Simulation summary

compound	space group	observed	functional	result
Ni3Se4	P-1	Ni3Se4 (C2/m): band gap 0 eV (metallic, no gap)	HSE06	calculated electronic band gap 0.00 eV
Bi₂Nb₃S₆	No. 193	-	r²SCAN	resistivity × MFP, worst axis 52.5 ×10⁻¹⁶ Ω m²